First-principles data

monoclinic indium aluminum gallium selenide In₂AlGaSe₄ (C2) by PBEsol => lowest zone-center optical phonon frequency (negative if imaginary) 26.33 cm^-1
monoclinic Li₂Tl₂STe₃ (C2), +1% biaxial strain in the (001) plane by PBEsol => cell volume per atom 30.7 A^3/atom
rhombohedral SnGe₃Si₆ (R3m), +1.2% biaxial strain in the (0001) plane by PBEsol (remark: without LO-TO splitting) => ω_max(Γ) 466 cm^-1
cubic Cs-Na-Au compound Cs₃NaAu₄ (Pm3̄m) by r2SCAN => cell volume per atom 43.8 A^3/atom
tetragonal Nb-W-Mo compound Nb₂WMo (P4mm) by LDA => cell volume per atom 16.0 A^3/atom
tetragonal PbSiGe₆ (I4̄), +3% biaxial strain in the (001) plane by LDA (remark: without LO-TO splitting) => ω_max(Γ) 347 cm^-1
tetragonal iron gallium telluride FeGa₂Te₄ (P4̄2m), -3.6% uniaxial strain along [001], other dimensions held by TM (remark: not the ground state) => near-Fermi-level density of states (DOS, window half-width ≈ 0.2 eV) 0.124 states/eV per atom, spin polarisation near the Fermi level 3.78 %, max. atomic spin moment ms 3.173 Bohr magnetons
tetragonal silver zinc aluminum oxide AgZn₂AlO₄ (I4̄2m) by HISS => cell volume per atom 12.0 A^3/atom
orthorhombic yttrium scandium indium nitride YSc₃InN₅ (Imm2) by DD-r2SCANH+SOC => calculated bandgap energy 1.68 eV
cubic cesium hexabromotungstate(IV) (Cs₂WBr₆) (Fm3̄m) by PBEsol (remark: doubtful: a missing or small moment may come from starting with too little spin, or none) => cell volume per atom 32.7 A^3/atom [expt.: volume = 34.34 Å³/atom (diffraction)]
hexagonal Mg-Zn-Ni-In compound Mg₃ZnNi₂In₃ (P6̄2m) by optPBE-vdW => near-Fermi-level density of states (DOS, window half-width ≈ 0.2 eV) 0.291 states/eV per atom
rhombohedral Ca-Pd-Sn compound CaPd₂Sn (R3̄m), +4.5% uniaxial strain along [1-100] by r2SCAN => cell volume per atom 21.5 A^3/atom